A15 Zr3Au; r2SCAN+D3; lattice constant a 5.477 Å; vs measured: a = 5.486 Å (diffraction)
rutile MnF2; HSEsol; theoretical E_g (direct) 4.68 eV; vs measured: band gap = 9.0 eV (rutile)
CeCoIn5 (space group P4/mmm, tetragonal); r2SCAN+rVV10; isotropic modulus of rigidity 43.4 GPa; isotropic modulus of elasticity E 108 GPa; polycrystalline Poisson's ratio ν 0.243; stiffness matrix element C11 127 GPa; stiffness matrix element C12 29.3 GPa; stiffness matrix element C13 45.7 GPa
Na7Co2O6 (space group C2/c, monoclinic); LAK; theoretical E_gap 0.00 eV
Ni2Mo3O8 (space group P63mc, hexagonal); HSE06+D3 (remark: D3 may have made this false); lattice constant a 5.675 Å; lattice parameter c 9.859 Å; vs measured: a = 5.747, c = 9.863 Å (15 K, neutron powder diffraction)
InSb2Se4Br (space group C2/m), on the r2SCAN+rVV10 structure; HISS; theoretical E_gap 1.84 eV; vs measured: band gap = 1.35 eV (UV-vis diffuse reflectance)
antifluorite Mg2Si; optB86b-vdW; stiffness matrix element C33 117 GPa; stiffness matrix element C44 46.1 GPa; stiffness matrix element C66 46.1 GPa; vs measured: C44 = 46.4 GPa
sulvanite Cu3VS4 (space group P-43m); revPBE+D3; highest zone-center phonon frequency with LO-TO splitting 446 cm-1
alpha-As2Te3 (space group C2/m, monoclinic); r2SCANh; lattice constant a 15.102 Å; b-axis length 4.007 Å; lattice parameter c 10.222 Å; crystallographic angle β 93.38 deg; vs measured: a = 14.4 Å (300 K, on the paper's own axes)
Ba2In2Se5 (space group Pbca, orthorhombic); LAK; lattice constant a 12.553 Å; b-axis length 13.989 Å; lattice parameter c 13.541 Å; vs measured: a = 12.225, b = 13.657, c = 13.182 Å (diffraction, on the paper's own axes)
Ni2SiO4 (space group Fd-3m); vdW-DF3-opt2; ΔE_f -1.66 eV per atom; vs measured: formation enthalpy = -1390 kJ/mol (powder, 298.15 K)
YAu2 (space group I4/mmm); LAK; lattice constant a 3.808 Å; lattice parameter c 9.248 Å; vs measured: a = 3.691, c = 8.959 Å (MoSi2 type)